MoAlOCl₄ in C2/m
functional: HSE
remark: doubtful: it includes the strain energy of another functional's geometry
formation energy: -1.2 eV per atom

In₂GaP₂As in Cm
functional: HSE
remark: doubtful: it includes the strain energy of another functional's geometry
formation energy: -0.4 eV per atom

Na₂ZnSiS₄ in I4̄
functional: r2SCAN+D3(BJ)-ATM
remark: doubtful: it includes the strain energy of another functional's geometry
formation energy: -1.2 eV per atom

AgNiZn₂ in P4/mmm
functional: HSE
formation energy: -0.1 eV per atom

TlCl2Br in Cm
functional: r2SCAN+D3(BJ)
formation energy: -0.9 eV per atom

Rb4NbO4 in C2/m
functional: GGA-PBEsol
formation energy: -1.6 eV per atom

MoCo6Ga in P4/mmm
functional: r²SCAN
remark: doubtful: the reference from which the result counts may be unsound
formation energy: 0.1 eV per atom

InGa2NSb2 in Cm
functional: r2SCAN-L
formation energy: 0.0 eV per atom

HfMoSi in Ima2
functional: AM05
remark: doubtful: it includes the strain energy of another functional's geometry
formation energy: -0.6 eV per atom

YCoAl₅ in P4/mmm
functional: HSE
remark: doubtful: it includes the strain energy of another functional's geometry
formation energy: -0.4 eV per atom

In2AlP3 in Cm
functional: HSE
remark: doubtful: it includes the strain energy of another functional's geometry
formation energy: 0.0 eV per atom

TiCo₄Ge₃ in I4/mmm
functional: r²SCAN
remark: doubtful
formation energy: -0.2 eV per atom

barium disilicide in P6₃mc
functional: GGA-PBEsol
formation energy: -0.4 eV per atom
measured: BaSi2 (Pnma): formation enthalpy -140 kJ/mol (powder, Knudsen effusion vapour pressures)

ZrRuBr6 in P31m
functional: vdW-DF2
formation energy: -1.5 eV per atom

Hf₂Mo in P3̄m1
functional: BEEF-vdW
formation energy: 0.0 eV per atom

Rb4SeTe in R-3m
functional: HSE
formation energy: -1.1 eV per atom